Mn2NiS2Se [#156], -1% (11-20) biaxial strain by PET-OMat-S (machine-learned potential) => strain energy 1.428 meV atom⁻¹, average in-plane normal stress (+ tensile, − compressive) -1.467 GPa
Ge, ultrathin sheet by PBEsol (remark: doubtful) => E_vac − EF 4.8 eV
ordered SrTi0.5Hf0.5O3 [#99] by LDA => volumetric mass density 6.589 g/cm3, avg. NN distance rNN 2.069 Å, unit-cell edge length a 5.577 Å, lattice parameter c 4.032 Å, average of the 6 shortest interatomic distances from the Hf site 2.026 Å
YInAlN3 [I4mm], at 10 GPa by r2SCAN => calculated energy band gap 1.4 eV
Al2Mo [#164] by PBE => density of electronic states g(E) within roughly 0.2 eV on either side of the Fermi level 0.564 states/eV per atom, ⟨vF⟩ 4.289 10⁵ m/s
ordered In0.4Al0.6As0.4Sb0.6 [#8] by PET-OMat-S (machine-learned potential) => E_form -0.2 eV per atom
Al2Ni [#164] by EAM (force field) (remark: doubtful: it relaxed to a cell whose proportions differ from the given one's by over 8%) => frequency of the lowest Γ-point optical mode (negative values denote imaginary frequencies) 109.7 cm-1
PtAl2 [#164] by PET-OMat-S (machine-learned potential) => V/N 16 A^3/atom [lab value: PtAl2 (Fm-3m): volume = 17.20 Å³/atom (diffraction)]